First-principles data

formula, space group, observed, functional, isotropic aggregate V_P [km/s], aggregate shear-wave velocity V_S [km/s], Θ_D (elastic) [K]
cadmium tin arsenide, R-3m, "CdSnAs2 (I-42d): transverse speed of sound = 2.06 km/s; CdSnAs2 (chalcopyrite, I-42d): Debye temperature = 234 K (calorimetric, 0 K value, low-temperature specific heat)", r²SCAN, 4.017, 2.078, 244.2
δ′-niobium nitride, -, "NbN (hexagonal epsilon-NbN, P63/mmc): longitudinal speed of sound = 8.77 km/s (ceramic, 300 K, ultrasonic interferometry), transverse speed of sound = 4.91 km/s (ceramic, 300 K, ultrasonic interferometry), Debye temperature = 738 K (ceramic, 300 K, from elastic constants, ultrasonic interferometry)", GGA-PBE, 8.204, 4.715, 703.0